r2SCAN meta-GGA gives In8PdLa2 (P4/mmm) a V/N of 26 Å³ per atom. r2SCAN meta-GGA predicts that ScRuB2 (Pnma) has a V/N of 11 Å³ per atom. r2SCAN meta-GGA gives B-type Sm2O3 a V/N of 15 Å³ per atom. Experimentally, it has a volume of 14.97 Å³/atom (diffraction). r2SCAN meta-GGA predicts that Mo2Nb2Ti3 (C2/m) has a V/N of 17 Å³ per atom.